Within SOGGA, a Li-on-Hg substitution (LiHg) (site 1 of 2) in Hg3 Te4 Zn1 (space group Amm2) (site fraction 1/12) is found to have a calculated gap between filled and empty levels of 0.000 eV.
Within SevenNet-0 (machine-learned potential), a Cl-on-O substitution (ClO) in Bi1 O2 Y2 (space group I4/mmm) (site fraction 1/10) is found to have a substitution energy of 3.66 eV.
Within r²SCAN+D3(BJ)-ATM, In4 O9 P1 Zn4 (space group Cm) (close dopant pair) (remark: doubtful) is found to have an interaction energy of the pair (negative for attraction) of -1.163 eV.
Ag2 Cu1 Sn1 Te4(100) (space group I-42m) (slab thickness = 12.2 Å) was studied in LDA (remark: doubtful: it includes the strain energy of another functional's geometry), where its surface energy equals 0.59 J/m².
Ir1 La2 Pd1(110) (space group P4/mmm) (slab thickness = 5.0 Å) was studied in r²SCAN (remark: doubtful), where its density of states within about 0.2 eV of the Fermi level equals 0.558 states/eV per atom.
Within GGA-PBEsol, InGaAsSb (space group P3m1) is found to have a bulk modulus of 53 GPa.
A Br-on-Se substitution (BrSe) in Pd3 Se2 (space group R3) (site fraction 1/14) was studied in HSE03, where its density of states within about 0.4 eV of the Fermi level equals 0.330 states/eV per atom.
Cr1 Ga1 Ir1 Ru1(110) (space group F-43m) (slab thickness = 4.2 Å) was studied in PET-OMat-S (machine-learned potential) (remark: not the ground state), where its surface energy equals 2.05 J/m².
Within HSE, Au2 Sn1 Sr1 Zn1(100) (space group I-4m2) (slab thickness = 8.8 Å) is found to have a calculated band gap of 0.00 eV.
Within HSE, As2 S1 Sc6(110) (space group C2/m) (slab thickness = 3.5 Å) is found to have a density of states within about 0.2 eV of the Fermi level of 0.794 states/eV per atom.
Within LDA, an atomically thin sheet of Bi2 In3 Sb1 Te9 (space group Cm) (1-layer slab) is found to have a calculated band gap of 0.28 eV.
A Lu-on-Sr substitution (LuSr) in Sr-åkermanite (strontium magnesium disilicate) (site fraction 1/8) was studied in r²SCAN, where its calculated widest gap near the Fermi level equals 5.092 eV and its calculated gap between filled and empty levels equals 0.000 eV. Experimentally, undoped Sr2MgSi2O7 (P-421m) has an optical gap of 7.0 eV (roughly, between 10 K and room temperature, from the excitation spectra of Eu²⁺).
An In-on-Sn substitution (InSn) (site 5 of 5) in S9 Se1 Sn5 (space group P3m1) (site fraction 1/15) was studied in r²SCAN+D3(BJ), where its substitution energy equals 0.76 eV.
Within r²SCAN, an As-on-O substitution (AsO) in double perovskite strontium aluminum tantalate (site fraction 1/24) is found to have a substitution energy of 10.01 eV.
Within r²SCAN, Na1 P1 Rb2(10-10) (space group P63/mmc) (slab thickness = 4.6 Å) is found to have an electron affinity of 1.42 eV.
A Zn-on-Li substitution (ZnLi) (site 2 of 2) in Br6 Cs1 Li2 Y1 (space group P1) (site fraction 1/6) was studied in r²SCAN+D3(BJ) (remark: doubtful: it includes the strain energy of another functional's geometry), where its substitution energy equals 3.60 eV.
Within LDA, arsenopyrite-type FeAsTe(010) (slab thickness = 9.1 Å) (remark: doubtful: it includes the strain energy of another functional's geometry) is found to have a surface energy of 1.49 J/m².
Within r²SCAN, Y substituting for Ba in BaTi2HfO6 (space group Pmn21) (1 in 4) is found to have a lattice constant a of 7.877 Å, a lattice constant b of 5.631 Å, a lattice constant c of 5.424 Å, a mean distance from the doped site to its 8 nearest neighbours of 2.471 Å and a change in volume per atom of -2.027 %.
Within HSEsol+SOC, the (010) surface of In3Al2As4Sb (space group Imm2) (4.3 Å film) is found to have a calculated smallest direct gap of 1.773 eV.
Within PBEsol+DMFT, ScMnRh2 (space group Fm-3m) is found to have a largest lasting moment of a d shell in the paramagnet of 3.999 μB and a largest instantaneous moment of a d shell of 4.096 μB.
Within r²SCAN+rVV10, HCrO2 (space group Cc) is found to have a largest spin moment on one atom of 2.519 μB.
Cd3 Gd1 (space group P63/mmc) was studied in GGA-PBEsol, where its volume equals 22.8 Å³ per atom.
Ga3 Hf3 Zn1(001) (space group C2/m) (slab thickness = 12.3 Å) was studied in r²SCAN, where its work function equals 4.23 eV.
Within HSE, a Mn-on-Co substitution (MnCo) (next to 3 Ga and 6 Zr) in Co2 Ga4 Zr3 (space group P-6) (site fraction 1/6) is found to have a density of states within about 0.4 eV of the Fermi level of 0.286 states/eV per atom.
Within r²SCAN+rVV10, At2 Cd1 (space group R-3m) is found to have a mean electron effective mass of 0.14 electron masses.
A Re-on-Ni substitution (ReNi) in awaruite (Ni3Fe) (site fraction 1/24) was studied in mTASK (remark: doubtful), where its net spin moment of the cell equals 42.71 μB.
CuZn3Ga (space group Cmcm) was studied in r²SCAN, where its lattice constant a equals 4.287 Å, its lattice constant b equals 11.61 Å, its lattice constant c equals 5.737 Å, its density equals 7.662 g/cm³, its mean distance to the nearest neighbour equals 2.523 Å and its shortest distance between two atoms equals 2.497 Å.
Within GGA-PBEsol, the neutral Mn vacancy (VMn) in a sheet of Mn1 Mo1 O6 Te1 (periodic cell with 36 atoms) is found to have a net spin moment of the cell of 13 μB and a largest spin moment on one atom of 3.889 μB.
A Pb-on-Al substitution (PbAl) (site 2 of 6) in Al6 As7 B1 (space group R3m) (site fraction 1/24) was studied in r²SCAN+rVV10 (remark: doubtful: the moment doesn't fit the electron count, so bands are partly filled on this k-mesh), where its net spin moment of the cell equals 0.556 μB and its largest spin moment on one atom equals 0.076 μB.
The neutral Pt vacancy (VPt) in Au1 Pt2 Sc3 (space group P4/mmm) (periodic cell with 24 atoms) was studied in OFR2 (remark: doubtful: the average over energy may be far from the value at the Fermi level itself, and can even change the other way), where its density of states within about 0.4 eV of the Fermi level equals 0.684 states/eV per atom.
Within HISS, Hf1 Se3 Tl2(010) (space group P21/m) (slab thickness = 7.9 Å) is found to have an electron affinity of 3.21 eV.
A Cr-on-Mo substitution (CrMo) in Mo1 Nb2 Si2 (space group P4/mbm) (site fraction 1/6) was studied in PBEsol+SOC (remark: doubtful), where its net spin moment of the cell equals 1.473 μB.